First-principles data

Hf<sub>2</sub>O<sub>8</sub>SiSn in I-4m2, Ga<sub>Si</sub>, 1 in every 4 substituted by DFT (PBEsol) → lattice constant a 6.672 Å, lattice constant c 6.457 Å, mean distance from the doped site to its 4 nearest neighbours 1.829 Å, change in volume per atom 1.223 %
HInO2 in Pmn21 by DFT-LDA → volume 10 Å³ per atom; vs lab value: volume 9.80 Å³/atom (diffraction)
Ga<sub>3</sub>In<sub>5</sub>Te<sub>8</sub> in C2 by DFT (PBEsol) → volume 29 Å³ per atom
orthorhombic tridymite (silica) in C222<sub>1</sub>, (110) face, d<sub>slab</sub> = 4.4 Å by non-SCC DFTB (tight binding) → surface energy 0.7 J/m²; vs lab value: SiO2 (amorphous): mean surface energy 0.259 J/m² (296 K, heat of solution)